Simulation summary

Formula & Symmetry & Case & expt. & Functional & Remark & Result \\
\hline
Ni$_{4}$Rh$_{10}$Sr$_{5}$B$_{10}$ & Fmmm & - & - & GGA-PBE & - & lattice parameter a 5.553 Å; lattice parameter b 9.898 Å; length of lattice vector c 28.56 Å \\
ZrVWC2 & R3m & +2.4% biaxial strain in the (0001) plane & - & PET-OMat-S (machine-learned potential) & - & V/N 12.7 Å³/atom \\
Al$_{5}$Ni$_{2}$ & P6$_{3}$/mmc & - & - & EAM (force field) & doubtful: it relaxed to a cell whose proportions differ from the given one's by over 8% & single-crystal elastic constant C44 26.55 GPa; Voigt-Reuss-Hill Poisson ratio ν$_{VRH}$ 0.370; longitudinal wave velocity of the polycrystalline aggregate 5.594 km s⁻¹; transverse sound velocity v$_{t}$ of the polycrystalline aggregate 2.539 km s⁻¹; elastic-constant Debye temperature T$_{D}$ 340.0 K \\
Ta$_{3}$Ti$_{2}$HfN$_{6}$ & Pmm2 & uniaxial strain ε = +1.5% along [001] & - & GGA-PBE & - & maximum first-shell bond length around titanium 2.284 Å; average lateral strain -0.448 % \\
tetragonal lanthanum oxychloride & - & -1.5% equibiaxial strain in (001) & unstrained LaOCl (P4/nmm): a = 4.119, c = 6.883 Å (298 K); unstrained LaOCl (PbFCl type, P4/nmm): density 5.41 g/cm³ (X-ray density from lattice constants, X-ray diffraction) & GGA-PBE & - & lattice parameter a 4.067 Å; length of lattice vector c 7.128 Å; D$_{calc}$ 5.360 g/cm3; average nearest-neighbour interatomic distance 2.651 Å; shortest bond length from O to its first coordination sphere 2.382 Å; maximum first-shell bond length around oxygen 2.382 Å \\
CdI2 & - & sheet, +2% biaxial strain in its plane & - & PET-MAD-S 1.6 (machine-learned potential) & - & E$_{strained}$ − E$_{unstrained}$ 4.293 meV atom⁻¹; avg. in-plane σ$_{2D}$ (tension > 0) 0.625 N/m \\
NbNiSi & F-43m & - & - & MACE-MPA-0 (machine-learned potential) & - & longitudinal wave velocity of the polycrystalline aggregate 6.396 km s⁻¹; transverse sound velocity v$_{t}$ of the polycrystalline aggregate 3.261 km s⁻¹; elastic-constant Debye temperature T$_{D}$ 440.4 K \\
CoSe (cobalt(II) selenide) & P6$_{3}$/mmc & pressurized to 2 GPa & - & LDA & - & density of states within about 0.2 eV of the Fermi energy 0.891 states/eV per atom; average band velocity magnitude at E$_{F}$ 3.295 10⁵ m/s \\
LiSb$_{2}$GaSe$_{5}$ & P3m1 & - & - & PW91 & - & density of states within about 0.2 eV of the Fermi energy 0.198 states/eV per atom \\
NbTa$_{5}$N$_{6}$ & R3 & pressurized to 12 GPa & - & GGA-PBE & - & density of states within about 0.4 eV of the Fermi energy 0.239 states/eV per atom \\
CoNiSn2 & Pmm2 & - & - & GGA-PBE & - & magnetization M 0.11 μB per atom \\
ordered ZnS$_{0.5}$Se$_{0.5}$ & P3m1 & -1.5% equibiaxial strain in (0001) & - & PET-OMat-S (machine-learned potential) & - & E$_{strained}$ − E$_{unstrained}$ 4.096 meV atom⁻¹; average in-plane stress (σ$_{xx}$ + σ$_{yy}$)/2 (tensile > 0) -2.035 GPa \\
Re$_{4}$S$_{3}$Se$_{4}$Te & Pm & - & - & rev-vdW-DF2 & - & V/N 20.2 Å³/atom \\
HfZrTi2O8 & C2/m & -1% biaxial strain in the (100) plane & - & SevenNet-0+D3(BJ) (machine-learned potential) & - & E$_{strained}$ − E$_{unstrained}$ 1.837 meV atom⁻¹; average in-plane stress (σ$_{xx}$ + σ$_{yy}$)/2 (tensile > 0) -2.506 GPa \\
SnZrTe$_{4}$ & - & isolated sheet, +3.2% in-plane biaxial strain & - & GGA-PBE & doubtful & density of states within about 0.2 eV of the Fermi energy 0.343 states/eV per atom \\
Ba2ZnN2 & I4/mmm & -1% biaxial strain in the (100) plane & - & PBEsol+D3 & doubtful: the gap is so narrow that the bands may be inverted & effective mass of electrons 0.75 mₑ \\
Ag$_{2}$Li & Fd$\bar{3}$m & -2% equibiaxial strain in (001) & - & GGA-PBE & - & density of states within about 0.2 eV of the Fermi energy 0.319 states/eV per atom; E$_{strained}$ − E$_{unstrained}$ 3.536 meV atom⁻¹; average in-plane stress (σ$_{xx}$ + σ$_{yy}$)/2 (tensile > 0) -1.507 GPa \\
Ga$_{4}$TeSe$_{2}$S & P3m1 & +1.5% equibiaxial strain in (0001) & - & PBE+D3(BJ) & - & lattice parameter a 3.877 Å; length of lattice vector c 15.69 Å; D$_{calc}$ 4.849 g/cm3; average nearest-neighbour interatomic distance 2.485 Å; shortest bond length from S to its first coordination sphere 2.437 Å; maximum first-shell bond length around sulfur 2.437 Å \\
SbTe & Fm-3m & - & - & r²SCAN & doubtful: it includes the strain energy of another functional's geometry & ΔE relative to P$\bar{3}$m1 139.1 meV atom⁻¹ \\
ordered Mg$_{0.75}$Zn$_{0.25}$O & P$\bar{6}$m2 & - & - & PBE+D4 & - & V/N 11.3 Å³/atom \\
ordered Si$_{0.5}$Ge$_{2.5}$C & P3m1 & - & - & rev-vdW-DF2 & - & D$_{calc}$ 5.202 g/cm3; average nearest-neighbour interatomic distance 2.175 Å; lattice parameter a 3.234 Å; length of lattice vector c 14.63 Å; d$_{avg}$ (Si site to first-shell neighbours) 2.410 Å \\
Bi$_{2}$O$_{2}$Se (bismuth oxyselenide) & I4/mmm & uniaxial ε_[001] = -2.4%, ε$_{⊥}$ = 0 & - & GW (G0W0 from PBE) & - & calculated VBM–CBM gap 1.05 eV \\
Cd$_{3}$SeTe$_{2}$ & C222 & -3% equibiaxial strain in (100) & - & r²SCAN & - & maximum first-shell bond length around selenium 2.693 Å; strain component in the direction normal to (100) 3.514 % \\
AlGa$_{4}$P$_{4}$As & Imm2 & +0.8% equibiaxial strain in (001) & - & GGA-PBEsol & - & V/N 20.8 Å³/atom \\
Sn$_{2}$Fe$_{3}$Mn$_{3}$ & P$\bar{6}$m2 & +3% equibiaxial strain in (0001) & - & GGA-PBE & doubtful: the cell may not be fully relaxed & density of states within about 0.2 eV of the Fermi energy 0.994 states/eV per atom; electron spin polarization in an energy window around E$_{F}$ -21.13 %; largest local spin magnetic moment μ$_{spin}$ 2.618 μ_B; E$_{strained}$ − E$_{unstrained}$ 21.59 meV atom⁻¹; average in-plane stress (σ$_{xx}$ + σ$_{yy}$)/2 (tensile > 0) 5.494 GPa \\
FeCo & Pm$\bar{3}$m & - & - & GGA-PBEsol & doubtful & density of states within about 0.2 eV of the Fermi energy 3.310 states/eV per atom; average band velocity magnitude at E$_{F}$ 1.642 10⁵ m/s \\
TaTe$_{2}$ (tantalum ditelluride) & R$\bar{3}$m & - & TaTe2 (C2/m): volume 26.32 Å³/atom (diffraction) & r²SCAN+rVV10 & - & V/N 27.8 Å³/atom \\
MoSe$_{2}$ (molybdenum diselenide) & - & isolated sheet, -2% in-plane biaxial strain & - & Stillinger-Weber (force field) & - & lowest optical phonon frequency at Γ (imaginary shown as negative) 166.9 cm⁻¹ \\
CdZnTe2 & P-4m2 & +2.4% biaxial strain in the (110) plane, other dimensions held & - & GGA-PBEsol & - & effective mass of electrons 0.06 mₑ \\
Ru$_{2}$Ta$_{3}$ & P4/mmm & - & - & GGA-PBEsol & - & density of states within about 0.2 eV of the Fermi energy 0.961 states/eV per atom \\
InMo$_{4}$Se$_{8}$ & F$\bar{4}$3m & - & - & GGA-PBEsol & - & V/N 20.8 Å³/atom \\
GeSi3 & P3m1 & -2% biaxial strain in the (10-10) plane & - & Tersoff (force field) & - & lowest optical phonon frequency at Γ (imaginary shown as negative) 138.5 cm⁻¹ \\